| compound | space group | method | elastic shear modulus [GPa] | modulus of elasticity [GPa] | observed |
|---|---|---|---|---|---|
| WP | I41md | r2SCAN | 129 | 332 | - |
| Ge1 Ru1 Sm1 | I4/mmm | r2SCAN | 52 | 130 | - |
| Ag4 Li4 Pt1 Sn3 | P3m1 | r2SCAN | 23 | 63 | - |
| NiAlGe | F-43m | r2SCAN | 57 | 151 | - |
| Ge2 Si1 Sn1 | I-42d | r2SCAN | 49 | 118 | - |
| Cd3 In1 Li1 S5 | Pm | r²SCAN+rVV10 | 15 | 41 | - |
| La1 Li1 Nd1 O6 Sb1 | P-1 | r2SCAN | 58 | 147 | - |
| Rh2GeSi | Pmc21 | r2SCAN | 83 | 216 | - |
| N2 Sr1 V1 | P4/nmm | r²SCAN+rVV10 | 50 | 133 | - |
| Ba18 Bi11 O48 P1 | P1 | r2SCAN | 21 | 55 | - |
| K1 Nb1 O2 | R3m | r2SCAN | 91 | 227 | - |
| Sb1 Te5 | P2/m | r²SCAN+rVV10 | 9 | 24 | - |
| Al1 B4 Ti1 | P6/mmm | r2SCAN | 168 | 402 | - |
| Ga4 In6 O16 Rb1 Tl1 | P2/m | r2SCAN | 65 | 171 | - |
| cubic BaRuO3 | - | r2SCAN | 100 | 252 | - |
| Ag1 Ga1 Mg6 Se8 | F-43m | r2SCAN | 16 | 43 | - |
| Os3 Si1 Ti2 | Cmmm | PBEsol | 152 | 387 | - |
| Bi2 Te3 | C2/m | r²SCAN+D4 | 12 | 30 | Bi2 Te3 (R-3m): shear modulus = 18 GPa (polycrystal, 300 K, resonant ultrasound), Young's modulus = 32.4 GPa (single crystal, bulk, nanoindentation) |
| Ba1 N4 P2 | P6322 | r²SCAN+rVV10 | 81 | 209 | - |
| Mg23ZnSb4As4N8 | P4/mmm | r2SCAN | 72 | 170 | - |
| Al1 Ge2 Pd8 | Immm | r2SCAN | 54 | 145 | - |
| ZnFe7O12 | P-1 | r²SCAN+U | 82 | 218 | - |
| Ca2 Mn1 Mo7 Na1 O32 Sr5 | P-4 | r²SCAN+rVV10 | 35 | 90 | - |
| Ag1 Li1 Lu2 Te4 | P-4 | r²SCAN+rVV10 | 24 | 62 | - |
| chalcopyrite CuGaSe2 | I-42d | r2SCAN | 32 | 84 | - |
| Fe1 Ge2 O7 Pr1 | P21/c | r²SCAN+U | 57 | 152 | - |
| As1 Ge8 Mo1 Si7 Sn15 | P1 | r2SCAN | 31 | 79 | - |
| Ca1 Co1 Ru1 Si2 | Cmme | r2SCAN | 75 | 186 | - |
| Ir2 O6 Ta1 | P42/mnm | r2SCAN | 91 | 246 | - |
| Ac2 O2 S1 | P-3m1 | r2SCAN | 48 | 122 | - |
| BaZrGe3O9 | P-6c2 | r2SCAN | 40 | 105 | - |
| Ru1 Sb1 Sr1 Ti2 | P4/nmm | r2SCAN | 40 | 100 | - |